According to HSEsol, rhombohedral Mg2AlBiO6 [R3] (+0.8% (0001) biaxial strain) has a computed energy gap of 3.10 eV.

According to hybrid DFT (HSE06), CaMgZn2Se4 [Imm2] has an average volume per atom of 27.9 A^3/atom.

According to RPA@r2SCAN, trigonal Mo2SSeTe2 [P3m1] has a heat of formation of -0.56 eV per atom.

According to DFT (r2SCAN), monoclinic HfTi2N3 [P2_1/m] has an elastic Debye temperature θD of 697.4 K.

According to DFT (PBEsol), monoclinic Na2Li2MgZnTe4 [Cm] (+2.4% strain applied along the [010] axis) has a computed smallest valence-to-conduction band gap at the same k-point of 1.032 eV.

According to PET-OMAD-S (machine-learned potential), TiWO5 [Pmc21] has a min. optical phonon freq. at Γ (imag. as negative) of 70.75 1/cm.

At the DFT (r2SCAN) level, orthorhombic FeRuZn6 [Cmcm] shows a computed energy gap of 0.00 eV.

According to mBEEF, rhombohedral BaSrTl2I6 [R3] (+4.5% strain applied along the [0001] axis) has an electron effective mass m* of 1.25 mₑ.

According to DFT (PBEsol), trigonal Ti5Cu7 [P-3m1] has a computed energy gap of 0.00 eV.

At the r2SCAN+rVV10 level, monoclinic Mg2Ge2Se3Te3 [Cm] shows a density of states within about 0.2 eV of the Fermi energy of 0.110 states/eV per atom.

At the MACE-MPA-0 (machine-learned potential) level, rhombohedral Ti3VCrN5 [R3m] shows a heat of formation of -1.37 eV per atom.

According to DFT (PBEsol), tetragonal CoPt6In [P4/mmm] (+0.5% (001) biaxial strain) (remark: not the ground state) has an average volume per atom of 15.1 A^3/atom.

According to MACE-MPA-0 (machine-learned potential), Fe5Co4Pt [P4/mmm] has a single-crystal elastic constant C44 of 127.8 GPa, a polycrystalline Poisson's ratio ν (Hill average) of 0.325, a longitudinal acoustic velocity (polycrystalline average) of 5.696 km s⁻¹, a polycrystalline transverse sound velocity of 2.899 km s⁻¹ and an elastic Debye temperature θD of 420.6 K.

At the SOGGA level, hexagonal Y3CoGaS7 [P6_3] (collinear AFM, moments changing sign from one (0001) plane to the next) shows a net magnetization of 0.08 Bohr magnetons per atom.

At the HSEsol level, pyrochlore lanthanum stannate (-3% strain applied along the [110] axis) shows a computed energy gap of 4.43 eV. Experiment gives unstrained La2Sn2O7 (pyrochlore, Fd-3m) a band gap of 4.3 eV.

At the PET-OMAD-S (machine-learned potential) level, MgZn6Se5Te2 [R3m] shows a single-crystal elastic constant C44 of 19.48 GPa, a polycrystalline Poisson's ratio ν (Hill average) of 0.313, a longitudinal acoustic velocity (polycrystalline average) of 4.053 km s⁻¹, a polycrystalline transverse sound velocity of 2.113 km s⁻¹ and an elastic Debye temperature θD of 242.3 K.

According to PET-OMat-S+D3(BJ) (machine-learned potential), rhombohedral lanthanum sulfoiodide [R-3m] has an average volume per atom of 34.2 A^3/atom.

According to SOGGA11, tetragonal ordered In0.8Ga0.2N [I-4] (+1.2% (001) biaxial strain) has a strain-induced change in total energy of 1.537 meV/atom and a mean in-plane normal stress in the tension-positive convention of 1.407 GPa.

At the DFT (r2SCAN) level, rhombohedral Sc2NiAl3 [R-3m] shows a single-crystal elastic constant C33 of 219.4 GPa, a single-crystal elastic constant C44 of 72.88 GPa, a polycrystalline Poisson's ratio ν (Hill average) of 0.215, a longitudinal acoustic velocity (polycrystalline average) of 7.385 km s⁻¹, a polycrystalline transverse sound velocity of 4.450 km s⁻¹ and an elastic Debye temperature θD of 574.1 K.

According to hybrid DFT (HSE06), rhombohedral ordered Sn0.5Si0.125Ge0.375 [R3m] has a computed energy gap of 0.00 eV.

At the DFT (r2SCAN) level, tetragonal BeNi2Si [P4/mmm] shows a single-crystal elastic constant C13 of 177.6 GPa, a single-crystal elastic constant C33 of 288.8 GPa, a single-crystal elastic constant C44 of 134.6 GPa and a polycrystalline Poisson's ratio ν (Hill average) of 0.353.

According to r2SCAN+rVV10, SnGeP4Te8 [C2/m] has a mass density of 5.896 g/cm^3, an average nearest-neighbor distance ⟨dNN⟩ of 2.798 Å, a cell length a of 26.75 Å, a lattice constant b of 4.029 Å, a c of 7.012 Å and a conventional unit cell angle β of 95.22 °.

According to DFT (r2SCAN), CrIr2Zn [P4/mmm] has a compression modulus of 256 GPa.

According to DFT (PBEsol), FeGa3 [P42/mnm] (-1.5% uniaxial strain along [100]) has an average volume per atom of 15.5 A^3/atom. As measured, unstrained FeGa3 (P42/mnm) has a volume of 16.07 Å³/atom (diffraction).